DFT results

r2SCAN predicts that MgScReN₄ [P4₁22] has a cell volume per atom of 11.7 Å³/atom.

r2SCAN+rVV10 gives RbAl₇O₂N₆ [Cmc2₁] a cell volume per atom of 11.4 Å³/atom.

r2SCAN+rVV10 predicts that RuPdZnIn [F-43m] has a cell volume per atom of 15.1 Å³/atom.

r2SCAN+rVV10 predicts that Sr3Ca3Pb8S14 [Pm] has a cell volume per atom of 25.9 Å³/atom.

r2SCAN+U gives Ge₂VO₆ [C2/c] a cell volume per atom of 12.6 Å³/atom.

r2SCAN+rVV10 gives CaInSn₂N₂ [P-3m1] a cell volume per atom of 18.5 Å³/atom.

r2SCAN gives KNbSi₃O₉ [P-6c2] a cell volume per atom of 14.0 Å³/atom.

r2SCAN predicts that TaRhPt [Pnma] has a cell volume per atom of 15.6 Å³/atom.

r2SCAN predicts that MnFeGe [P-3m1] has a cell volume per atom of 13.1 Å³/atom.

r2SCAN predicts that PtSn₄ [P3₁21] has a cell volume per atom of 24.3 Å³/atom. Experimentally, PtSn4 (Ccce) has a volume of 23.39 Å³/atom (diffraction).

r2SCAN gives Nb24As17S10 [Cm] a cell volume per atom of 17.8 Å³/atom.

r2SCAN0 gives Sr₁₆Zr₇SbO₃₂ [P-1] a cell volume per atom of 15.2 Å³/atom.

r2SCAN predicts that MgTiPd2 [Fm-3m] has a cell volume per atom of 15.6 Å³/atom.

r2SCAN+rVV10 gives Sn₅O₈ [Pca2₁] a cell volume per atom of 13.8 Å³/atom.

r2SCAN predicts that TlNdSe₂ [R-3m] has a cell volume per atom of 31.1 Å³/atom.

r2SCAN+rVV10 predicts that RbSr3N8 [P4/nmm] has a cell volume per atom of 16.3 Å³/atom.

HSE06 gives MgGa2SiAs4 [I-42m] a cell volume per atom of 23.2 Å³/atom.

r2SCAN+rVV10 gives NaGdHg30Se8S24 [Cm] a cell volume per atom of 26.4 Å³/atom.

r2SCAN gives ReFeP [Pnma] a cell volume per atom of 11.6 Å³/atom.

r2SCAN gives Ag₈Ru₈O₂₇ [P1] a cell volume per atom of 11.7 Å³/atom.

r2SCAN gives Re₅B₆ [P6₃/mmc] a cell volume per atom of 10.2 Å³/atom.

r2SCAN predicts that Ti₄Nb₄C₄N₄H [Imm2] (nonmagnetic calculation) has a cell volume per atom of 10.0 Å³/atom.

r2SCAN predicts that NaGaGeO₄ [I-4] has a cell volume per atom of 14.4 Å³/atom.

r2SCAN gives KTi2O2N [P63/mmc] a cell volume per atom of 11.3 Å³/atom.